1. chrysoberyl (beryllium aluminium oxide): r2SCAN energy of formation -3.23 eV per atom [measured: formation enthalpy -2301 kJ/mol (298 K, Kubaschewski's thermochemical tables)]
2. Mg4As2O [Pnma]: r²SCAN+rVV10 energy of formation -1.32 eV per atom
3. CsAlO4Te [Pna21, orthorhombic]: r2SCAN energy of formation -2.09 eV per atom
4. Ac2NaSbO6 [P21/c, monoclinic]: r2SCAN energy of formation -2.82 eV per atom
5. tungsten hemicarbide [P4/nmm, tetragonal]: revTPSS energy of formation 0.02 eV per atom [measured: W2C (P-3m1): formation enthalpy -26.4 kJ/mol, or -0.0912 eV/atom (298 K)]
6. GaPtCoTi [F-43m, cubic]: r2SCAN energy of formation -0.72 eV per atom
7. CdCa3SrO5 [Cm, monoclinic]: r2SCAN energy of formation -2.77 eV per atom
8. MgSb6 [P-31m]: r²SCAN+rVV10 energy of formation 0.07 eV per atom